Computed values

When cubic Ca₃Mg (Pm-3m) is calculated with r²SCAN, the volume is 36.9 Å³ per atom.
When tetragonal IrCu (P4/nmm) is calculated with LDA, the volume is 12.5 Å³ per atom.
We ran GGA-PBEsol on MnGa2Al6 (P-62m) (remark: without LO-TO splitting) and found that its top optical phonon is 327 cm⁻¹.
When monoclinic Zn₃Pt₆CoNi₂ (C2/m) (on the lattice of Mg3Pt6CoNi2) is calculated with LDA, the density of states within about 0.4 eV of the Fermi level is 0.911 states/eV per atom, the spin polarisation near the Fermi level is -32.07 % and the largest spin moment on one atom is 1.800 μB.
When orthorhombic CuPSe (Pmn2₁) is calculated with HSEsol, the density of states within about 0.2 eV of the Fermi level is 0.284 states/eV per atom.
When monoclinic Zn₃STeSe (Cc) is calculated with Stillinger-Weber (force field), the transverse speed of sound in a polycrystal is 2.596 km/s and the elastic Debye temperature is 301.0 K.
We ran DSH on trigonal ordered In₀.₅Al₀.₅N (P3m1) and found that its computed band gap is 1.92 eV. Experiment gives In0.5Al0.5N (alloy, wurtzite, P63mc) an optical gap of 2.56 eV (film, sputtered on sapphire, degenerate n-type 10^20-10^21 cm-3, Burstein-Moss shifted).
We ran MACE-MPA-0 (machine-learned potential) on tetragonal SrPt₃P (I4mm) and found that its energy of formation is -0.82 eV per atom.
We ran LDA on orthorhombic Co₂ZnGe (Cmmm) and found that its computed band gap is 0.00 eV.
When cubic CuRh₂Al (Fm-3m) is calculated with OFR2, the energy of formation is -0.51 eV per atom.
We ran r2SCAN+D3(BJ)-ATM on tetragonal SrLa₂S₂H₄ (I4/mmm) and found that its static permittivity is 14.1.
We ran GGA-PBEsol on gamma-Si3N4 (Fd-3m) (+1.5% uniaxial strain along [111]) and found that its volume is 8.4 Å³ per atom. When unstrained Si3N4 (P63/m) is measured, the volume is 10.39 Å³/atom (150 K, diffraction).
When tetragonal Cu₂ZnHfSe₄ (I-4) is calculated with GGA-PBEsol, the elastic Debye temperature is 189.1 K.
We ran DD-r2SCANH on LiRhS2 (P-3m1) and found that its computed band gap is 1.54 eV.
We ran vdW-DF-C09 on hexagonal PbS₂ (lead disulfide) (P6₃mc) (remark: doubtful: it relaxed to a cell whose proportions differ from the given one's by over 8%) and found that its volume is 23.1 Å³ per atom.
We ran SevenNet-l3i5 (machine-learned potential) on rhombohedral ordered ScTe₀.₅S₀.₅ (R-3m) and found that its energy of formation is -1.55 eV per atom.
We ran HISS+SOC on tetragonal Zr₃ScAg₄ (I4mm) and found that its volume is 20.2 Å³ per atom.
We ran GW (G₀W₀@HSE06) on Hg3As2BrCl (P1) and found that its computed band gap is 1.58 eV.
We ran r²SCAN on trigonal Ba₃P₂O₂S₆ (P-3m1) (remark: doubtful) and found that its hole mass (harmonic mean over directions) is 0.806 m_e.
We ran GGA-PBEsol on monoclinic LiCuGa₂SeS₃ (Cm) and found that its volume is 19.5 Å³ per atom.
We ran GGA-PBEsol on infinite-layer LaNiO₂ and found that its volume is 12.6 Å³ per atom.
We ran r²SCAN on hexagonal NbRu₃ (P6₃/mmc) (remark: without LO-TO splitting) and found that its top optical phonon is 221 cm⁻¹.
When tetragonal AuSn (I4/mmm) is calculated with r²SCAN, the density of states within about 0.4 eV of the Fermi level is 0.439 states/eV per atom.
When orthorhombic Sc₂NiP (Amm2) is calculated with GGA-PBEsol, the computed band gap is 0.00 eV.
We ran HSE on orthorhombic Zr₄AgAl₃ (Pmmm) and found that its energy of formation is -0.35 eV per atom.
When trigonal SrMg₂H₆ (P-31m) is calculated with optPBE-vdW, the mean electron mass is 0.53 electron masses.
When Sr2BaIn (P4mm) is calculated with MS1, the energy of formation is -0.26 eV per atom.
We ran r²SCAN on In4GaP4As (Imm2) and found that its lattice constant a is 4.132 Å, its lattice constant b is 4.133 Å, its lattice constant c is 29.41 Å, its density is 4.814 g/cm³ and its mean distance to the nearest neighbour is 2.518 Å.
We ran HSE12s on beta-Sn (I41/amd) (-2.4% uniaxial strain along [100]) (remark: without LO-TO splitting) and found that its top optical phonon is 135 cm⁻¹. Measurements on Sn (β-Sn, I41/amd) find a highest zone-centre phonon of 126.6 cm⁻¹ (Γ5 mode, zero-pressure value of fit to pressure data, Raman spectroscopy).
When tetragonal MgCd₂Zn₂Te₅ (I-4m2) is calculated with PET-MAD-S 1.6 (machine-learned potential), the lowest optical phonon at the zone centre (negative if imaginary) is 31.65 cm⁻¹.
We ran LDA on trigonal Zr₄S₂Se₅Te (P3m1) and found that its density of states within about 0.4 eV of the Fermi level is 0.217 states/eV per atom.
We ran r²SCAN on monoclinic GaAl₃P₃Sb (Cm) (-1% uniaxial strain along [010]) and found that its energy relative to the unstrained cell is 0.876 meV/atom and its uniaxial stress, positive in tension is -1.257 GPa.